HSE06 predicts that IrVGe (P-6m2, #187) has a calculated band gap of 0.0 eV. HSE06 predicts that TiPaCrO6 (P-31c, #163) has a calculated band gap of 3.1 eV. HSE06 gives KCmS2 (R-3m, #166) a calculated band gap of 3.1 eV. HSE06 gives Rb2LiPO4 (Cmc21) a calculated band gap of 6.3 eV. r²SCAN+rVV10 gives LaTlSe2 (P63/mmc, #194) a calculated band gap of 2.0 eV. r2SCAN gives NiMg2La (Cmcm, #63) a calculated band gap of 0.0 eV. HSE06 predicts that LiBaB9O15 (R3c) has a calculated band gap of 7.5 eV. HSE06 predicts that Co3MnTe4 (P-43m) has a calculated band gap of 1.2 eV. HSE06 gives NpSc3Tl4Te8 (R-3m, #166) a calculated band gap of 0.7 eV. HSE06 predicts that La6P2OSe3 (C2/m) has a calculated band gap of 0.0 eV. HSE06 gives RaPuP2O8 (C2/c, #15) a calculated band gap of 3.3 eV. HSE06 predicts that Hg3SiTe2F6 (C2/m, #12) has a calculated band gap of 3.1 eV. HSE06 gives WSr2O5 (C2/c, #15) a calculated band gap of 3.9 eV. When WSr2O5 (Pna21) is measured, the band gap is 4.0 eV (powder, UV-vis diffuse reflectance). HSE06 predicts that monazite-type YPO4 has a calculated band gap of 7.6 eV. Experiment gives YPO4 (I41/amd) a band gap of 8.1 eV. r2SCAN predicts that In2Sc13 (P-1, #2) has a calculated band gap of 0.0 eV. HSE06 gives C15H10N4O2 (P-1, #2) a calculated band gap of 3.3 eV. HSE06 gives C3H7NO (P-1, #2) a calculated band gap of 5.7 eV. r²SCAN+rVV10 predicts that C24H27NO6 (P1, #1) has a calculated band gap of 2.9 eV. HSE06 predicts that TaCuLi4O6 (C2, #5) has a calculated band gap of 2.9 eV. HSE06 predicts that W2KRb3S8 (P-3m1, #164) has a calculated band gap of 2.9 eV. r2SCAN gives Co2MgB2 (Fddd, #70) a calculated band gap of 0.0 eV. r2SCAN gives Cu3B7O13I (F-43c, #219) a calculated band gap of 0.4 eV. r²SCAN+rVV10 gives Rb2GaAs2 (P21/c) a calculated band gap of 1.3 eV. HSE06 predicts that KH3S2O8 (P21/c, #14) has a calculated band gap of 7.7 eV.